Zr<sub>2</sub>Cu<sub>2</sub>GeSiSb<sub>2</sub> [P-4m2, #115], neutral vacant Si site, 32-atom cell, μ<sub>i</sub> = μ<sub>i</sub>(pure element); HSE06 (remark: doubtful: it includes the strain energy of another functional's geometry); defect formation enthalpy ΔH<sub>f</sub> 1.72 eV
BeZn<sub>2</sub>STe<sub>2</sub> [P6<sub>3</sub>mc, #186], (10-10) face, film thickness 3.5 Å; SOGGA; ionization energy 5.10 eV
2H-GaP, Ti substitutional on Ga, 1 of 18 replaced; HSE06+SOC (remark: doubtful: the k-mesh, or the interpolation on it, may be too coarse); calculated max. energy gap near E<sub>F</sub> 1.580 eV; calculated energy of the lowest unoccupied state relative to the highest occupied state 1.580 eV; vs lab value: GaP (P63mc): band gap = 2.19 eV (nanostructure, film, 10 K, photoluminescence excitation)
In<sub>4</sub>ClI<sub>3</sub> [Cmmm, #65], Pd substitutional on In (next to 1 Cl and 5 I), 1 of 16 replaced; vdW-DF2; M<sub>tot</sub> per cell 1.004 Bohr magnetons; maximum spin magnetic moment on a single atom 0.526 Bohr magnetons
Li<sub>2</sub>CdSiTeSe<sub>3</sub> [Cm, #8]; HSE06; V/N 25.4 Å^3/atom
Ba<sub>2</sub>YAuO<sub>6</sub> [Fm-3m, #225], neutral vacant Y site, 40 atoms per supercell; PBEsol; M<sub>tot</sub> per cell 3 Bohr magnetons; maximum spin magnetic moment on a single atom 0.300 Bohr magnetons
As14InTe20 [R3]; rVV10; calculated energy of the lowest unoccupied state relative to the highest occupied state 0.000 eV
ScTiIrCo [F-43m, #216], neutral vacant Ir site, 32-atom cell, μ<sub>i</sub> = μ<sub>i</sub>(pure element); PBEsol; defect formation enthalpy ΔH<sub>f</sub> 2.24 eV
Na<sub>2</sub>Ga<sub>2</sub>GeS<sub>6</sub> [Fdd2, #43], Pb substitutional on Ge, 1 of 4 replaced; LDA (remark: doubtful: it includes the strain energy of another functional's geometry); substitution energy E<sub>sub</sub> 1.33 eV
α-ZrNCl [Pmmn], sheet, 1 layer; HSE06+D3(BJ); calculated E<sub>g</sub> (direct) 2.940 eV; orientationally averaged effective hole mass (harmonic average) 0.464 m0; vs lab value: bulk ZrNCl (R-3m): smallest direct gap = 3.4 eV (at an unstated temperature, by optical absorption)
AuGa<sub>5</sub>Te<sub>8</sub> [C2, #5], neutral Te self-interstitial, 56-atom cell, μ<sub>i</sub> = μ<sub>i</sub>(pure element); r2SCAN; defect formation enthalpy ΔH<sub>f</sub> 2.01 eV
α-PbO2-type GeO<sub>2</sub>; HSE06; CBM effective mass 0.25 m0